MgZr2O5 (Cmcm) was studied in rigid-ion Morse (force field), where its average volume per atom equals 13.8 Å^3/atom. monoclinic Y-Sc-Hf-Ag compound YSc3Hf4Ag4 (Cm) was studied in PET-MAD-S 1.6 (machine-learned potential), where its average volume per atom equals 21.3 Å^3/atom. hexagonal Ni2La2AsP (P-6m2) was studied in HISS, where its average volume per atom equals 19.6 Å^3/atom. triclinic NbAsP (P-1) was studied in HSE, where its average volume per atom equals 16.9 Å^3/atom. Within GGA-PBEsol, L10 RhV is found to have an average volume per atom of 13.2 Å^3/atom. When it is measured, the volume is 13.58 Å³/atom (diffraction). orthorhombic KLiTe (potassium lithium telluride) (Pnma) was studied in HSE, where its average volume per atom equals 29.0 Å^3/atom. Experimentally, KLiTe (P4/nmm) has a volume of 30.12 Å³/atom (diffraction). Au3Rh (Pm-3m) was studied in GGA-PBEsol, where its average volume per atom equals 16.1 Å^3/atom. Within GGA-PBEsol, rhombohedral HfCoNiSi3 (hafnium cobalt nickel silicide) (R3m) (-0.5% biaxial strain in the (0001) plane) is found to have an average volume per atom of 14.2 Å^3/atom. Within HSE, monoclinic BaAu2As2 (barium gold arsenide) (P2_1/m) is found to have an average volume per atom of 23.1 Å^3/atom. Within r2SCAN+rVV10, rhombohedral Ba-Sr-Au-Ga compound BaSrAuGa (R3m) is found to have an average volume per atom of 37.5 Å^3/atom. Within GGA-PBEsol, Os4Al3Si (P4/mmm) is found to have an average volume per atom of 13.2 Å^3/atom. orthorhombic BaPbLu4O8 (barium lead lutetium oxide) (Amm2) (-1.5% biaxial strain in the (001) plane) was studied in GGA-PBEsol, where its average volume per atom equals 14.2 Å^3/atom.